Calculated properties

## Cd6SeSTe4 (P3, no. 143)
r²SCAN results
hole eff. mass (directional harmonic avg.): 0.253 m_e

## ZrAl2PbO6 (R32, no. 155)
HSE06@PBE results
calculated band gap: 3.60 eV

## In3Sb3SeTe8 (Cm, no. 8), (001) biaxial strain, ε = -1.6%
PBE+D3(BJ) results
atomic volume: 29.9 Å3/atom

## ordered Ga0.5Al0.5N (Pmn21, no. 31)
PET-MAD-S 1.6 (machine-learned potential) results
G_VRH: 118.7 GPa
VRH-averaged elastic modulus E: 295.8 GPa
Hill-averaged Poisson ratio: 0.246
empirically predicted hardness H_V: 17.92 GPa
longitudinal wave velocity of the polycrystalline aggregate: 8.613 km/s
aggregate shear-wave velocity V_S: 4.997 km/s

## Nb6CN2 (P-31m, no. 162), P-31m atomic arrangement with 33% mixed pairs
PBEsol results
calculated band gap: 0.00 eV

## B2 MnNi (Pm-3m, no. 221)
WC results
density of states N(E) averaged over approximately E_F ± 0.2 eV: 0.750 states/eV per atom
spin polarisation of the electronic states near the Fermi level: -65.15 %
maximum local spin moment: 3.432 Bohr magnetons

## TiSn2Pb3O9 (Pm, no. 6), (001) biaxial strain, ε = +0.8%
HSE03 results
calculated direct band gap: 2.949 eV

## TiNbN2 (R3m, no. 160)
PET-OMAD-S (machine-learned potential) results
remark: without LO-TO splitting
ω_max(Γ): 558 1/cm

## Ni2Pd3PtSi3 (Amm2, no. 38), +1% uniaxial strain parallel to [001]
PET-OMAD-S (machine-learned potential) results
atomic volume: 13.0 Å3/atom

## cubic perovskite SrNbO3 (Pm-3m)
LDA results
lowest optical phonon frequency at Γ (imaginary shown as negative): 102.2 1/cm

## orthorhombic Ca2Si (Pnma), +5.4% shear strain between [100] and [010]
PBEsol results
remark: without LO-TO splitting
ω_max(Γ): 266 1/cm

## Cu3PSe4 (Pmn21), -0.5% biaxial strain in the (100) plane
r²SCAN results
atomic volume: 20.3 Å3/atom
observed: unstrained Cu3PSe4 (Pmn21): volume = 20.39 Å³/atom (diffraction)

## CoCuIn2 (P4/mmm)
PBE results
remark: not the ground state
total magnetic moment per atom: 0.17 μB per atom

## Sn8AuPd (C222, no. 21), +1.6% uniaxial strain parallel to [010]
r²SCAN results
density of states N(E) averaged over approximately E_F ± 0.2 eV: 0.374 states/eV per atom
energy relative to the unstrained structure: 0.606 meV/atom
uniaxial stress (+ tensile, − compressive): 0.395 GPa

## Hf4Zr3Sn (Pmm2), -0.5% uniaxial strain along [010]
PBEsol results
unit-cell edge length a: 3.199 Å
lattice constant b: 10.02 Å
lattice parameter c: 5.423 Å
crystallographic density D_x: 10.57 g/cc
⟨d_NN⟩: 3.072 Å
shortest Hf–neighbor distance in the first coordination shell: 3.044 Å

## SnInAu3Ni3 (Pmm2, no. 25)
PBEsol results
density of states N(E) averaged over approximately E_F ± 0.2 eV: 0.831 states/eV per atom
spin polarisation of the electronic states near the Fermi level: -22.27 %
maximum local spin moment: 0.303 Bohr magnetons

## AgCo2 (I4/mmm, no. 139), (001) biaxial strain, ε = -3.6%
PBEsol results
out-of-plane strain normal to (001): 4.982 %

## AlNi2Ge (Fm-3m, no. 225), at the lattice parameters of Ni2MnGe
AM05 results
total magnetic moment per atom: 0.00 μB per atom

## high-pressure clinoenstatite (MgSiO3) (C2/c)
LAK results
calculated band gap: 5.67 eV
observed: MgSiO3 (enstatite, Pbca): band gap = 8.8 eV (300 K, normal-incidence specular reflectance)

## TiNb3Co4 (P4/mmm), -2% biaxial strain in the (001) plane
PBE results
atomic volume: 14.0 Å3/atom

## GeSiO4 (Cmmm), +2.4% biaxial strain in the (001) plane
PBEsol results
remark: without LO-TO splitting
ω_max(Γ): 828 1/cm

## β-Ge3N4
PET-OMat-S (machine-learned potential) results
heat of formation: -0.10 eV atom⁻¹
observed: Ge3N4 (phase not stated): formation enthalpy = -63 kJ/mol, or -0.0933 eV/atom

## Ba2Hf2O5S (Pmmm), at 3 GPa
PBEsol results
calculated band gap: 2.05 eV

## Ga2InP3 (Cmc21, no. 36), +2% uniaxial strain parallel to [100]
PBE results
hole eff. mass (directional harmonic avg.): 0.201 m_e
energy relative to the unstrained structure: 2.925 meV/atom
uniaxial stress (+ tensile, − compressive): 2.110 GPa

## YPO4 (I41/amd, no. 141), at the lattice parameters of ScPO4
HSE06 results
calculated direct band gap: 8.883 eV
observed: unstrained YPO4 (I41/amd): optical gap = 8.55 eV (powder, 7 K, exciton peak in VUV luminescence excitation spectrum)

## WS3 (P4/ncc, no. 130)
r²SCAN results
calculated band gap: 1.08 eV

## VBiSe4 (Cmcm, no. 63)
PBE+D3(BJ) results
atomic volume: 28.4 Å3/atom

## FeAu2ScO4 (C2/m, no. 12), +1% biaxial strain in (001), no Poisson relaxation
PBE results
calculated band gap: 0.16 eV

## Al2GaIn2P5 (Cm, no. 8)
PBE results
hole eff. mass (directional harmonic avg.): 0.249 m_e

## ordered Hf0.5Zr0.5O2 (Pc, no. 7), (001) biaxial strain, ε = +1.5%
HSE06@PBE results
calculated direct band gap: 5.671 eV

## Ag2Mg (Cmcm, no. 63), under an applied pressure of 12 GPa
PBE+D3(BJ) results
density of states N(E) averaged over approximately E_F ± 0.2 eV: 0.295 states/eV per atom

## WSeTe (P-6m2, no. 187), (0001) biaxial strain, ε = +2%
vdW-DF-cx results
m_e*: 0.46 m_e